{"compound": "HfS2", "space_group": "P63/mmc", "method": "rev-vdW-DF2", "V/N [Å3/atom]": 22.0}
{"compound": "D022 VNi3", "measured": "volume 11.31 Å³/atom (diffraction)", "method": "DFT-PBEsol", "V/N [Å3/atom]": 10.8}
{"compound": "TaNbCo4", "space_group": "F-43m", "system": "1/1 superlattice", "method": "SevenNet-0 (machine-learned potential)", "V/N [Å3/atom]": 12.8}
{"compound": "Ca4AgAuO6", "space_group": "C2/m", "system": "2 + 2 superlattice", "method": "DFT-PBEsol", "V/N [Å3/atom]": 13.4}
{"compound": "Sc2Rh4Ni2BC", "space_group": "P4/mmm", "system": "1/1 superlattice", "method": "DFT-r2SCAN", "V/N [Å3/atom]": 12.9}
{"compound": "CsRbBr2Cl4", "space_group": "P-3m1", "system": "3/3 superlattice", "method": "DFT-PBEsol", "V/N [Å3/atom]": 30.8}
{"compound": "Ba2LiCuAs2", "space_group": "C2/m", "system": "1/1 superlattice", "method": "DFT-PBEsol", "V/N [Å3/atom]": 29.6}
{"compound": "Ti4ZnRh", "space_group": "P4/nmm", "system": "2/2 superlattice", "method": "PET-MAD-S 1.6 (machine-learned potential)", "V/N [Å3/atom]": 15.7}
{"compound": "SnPbTe2", "space_group": "P4/nmm", "system": "2 + 2 superlattice", "method": "DFT-HSE06", "V/N [Å3/atom]": 33.4}
{"compound": "Sr2Mg2BiSb", "space_group": "P4/nmm", "system": "2 + 2 superlattice", "method": "DFT-PBEsol", "V/N [Å3/atom]": 29.6}
{"compound": "Ga2B2P3Sb", "space_group": "P3m1", "method": "MACE-MPA-0 (machine-learned potential)", "V/N [Å3/atom]": 18.0}
{"compound": "VCo2Si3", "space_group": "R3m", "method": "DFT-PBEsol", "V/N [Å3/atom]": 12.8}